DFT results

Within PBEsol, GeC (space group P-6m2, No. 187) (-3% biaxial strain parallel to (0001)) is found to have a volume of 11.4 Å³ per atom.
InB4P4Sb (space group Imm2, No. 44) was studied in PET-OMAD-S (machine-learned potential), where its volume equals 14.9 Å³ per atom.
27R-SiC (space group R3m, No. 160) was studied in HSE06, where its volume equals 10.3 Å³ per atom. In the lab, it shows a volume of 10.34 Å³/atom (27-layer polytype, diffraction).
SnSi4O9 (space group C2) was studied in HSE06, where its volume equals 11.2 Å³ per atom.
ScNbO4 (space group C2/c, No. 15) was studied in PBEsol, where its volume equals 10.8 Å³ per atom.
SnGe7C4 (space group C2, No. 5) was studied in PBEsol, where its volume equals 15.7 Å³ per atom.
Within HSE06, In2Al3As3Bi2 (space group R3m, No. 160) is found to have a volume of 28.5 Å³ per atom.
Within GFN1-xTB (tight binding), Ti4N5 (space group I4/m, No. 87) is found to have a volume of 9.4 Å³ per atom.
Within r2SCAN+rVV10, Sn2SSe3 (space group P-1, No. 2) is found to have a volume of 26.0 Å³ per atom.
CoBiS (space group Pmn21, No. 31) (+0.75% biaxial strain parallel to (010)) was studied in r2SCAN, where its volume equals 18.4 Å³ per atom.
La3YO (space group Pm-3m) (at 1 GPa) was studied in LDA, where its volume equals 25.9 Å³ per atom.
Mo2IrNi (space group Cmmm) was studied in MACE-MPA-0 (machine-learned potential), where its volume equals 14.1 Å³ per atom.
RhCuAl3 (space group I4mm, No. 107) was studied in optB88-vdW, where its volume equals 14.2 Å³ per atom.
Within PBEsol, Ba2Cu2HfSe5 (space group C2/m, No. 12) is found to have a volume of 23.9 Å³ per atom.
Within HSE06, PdCuNiSn2 (space group P3m1, No. 156) is found to have a volume of 17.3 Å³ per atom.
Nb6InBi (space group Pm-3) was studied in MACE-MPA-0 (machine-learned potential), where its volume equals 19.3 Å³ per atom.
Within AM05, α-LiIO3 (P = 5 GPa) is found to have a volume of 11.8 Å³ per atom. Experiment gives LiIO3 (P63) at ambient pressure a volume of 13.44 Å³/atom (diffraction).
K2Na2SeTe (space group P4mm, No. 99) was studied in PBEsol, where its volume equals 31.2 Å³ per atom.
K2YBiSe2S2 (space group P2/m) was studied in PBEsol, where its volume equals 27.5 Å³ per atom.
Within vdW-DF-C09, Ca2Co3Au (space group R-3m) is found to have a volume of 16.2 Å³ per atom.
Within r2SCAN, HfTaIn4 (space group P4/mmm, No. 123) (-2% biaxial strain parallel to (001)) is found to have a volume of 21.6 Å³ per atom.
Mg3BN3 (space group P4/mmm, No. 123) (+3% biaxial strain parallel to (001)) was studied in TPSS, where its volume equals 11.3 Å³ per atom. When unstrained Mg3BN3 (P63/mmc) is measured, the volume is 12.46 Å³/atom (diffraction).
Ge4RuP4 (space group P1, No. 1) (+3% biaxial strain parallel to (001)) was studied in vdW-DF3-opt2, where its volume equals 18.9 Å³ per atom.
Within rMS-RPBEl, NbRhPtAg (space group I-4m2, No. 119) is found to have a volume of 15.5 Å³ per atom.
Within r2SCAN, LaYAuZn (space group F-43m, No. 216) is found to have a volume of 25.0 Å³ per atom.
Within PET-OMAD-S (machine-learned potential), Hg8Se3Te5 (space group P3m1, No. 156) is found to have a volume of 32.4 Å³ per atom.
Within r2SCAN, MgCdZn2S4 (space group P-42m, No. 111) is found to have a volume of 21.7 Å³ per atom.
AlGa3P2AsSb (space group Pmm2, No. 25) was studied in PBEsol+D3(BJ)-ATM+SOC, where its volume equals 22.1 Å³ per atom.
WMo5 (space group Cmmm, No. 65) was studied in optB88-vdW, where its volume equals 16.0 Å³ per atom.
Within PBEsol+D3, LaAl2Si2 (space group P-3m1, No. 164) (+2% biaxial strain parallel to (0001)) is found to have a volume of 21.4 Å³ per atom.
Within EAM (force field), WMo4 (space group C2/m) is found to have a volume of 15.7 Å³ per atom.
FeGa (space group P6/mmm, No. 191) was studied in LDA, where its volume equals 13.7 Å³ per atom. In experiments on FeGa (R-3m), the volume is 13.33 Å³/atom (diffraction).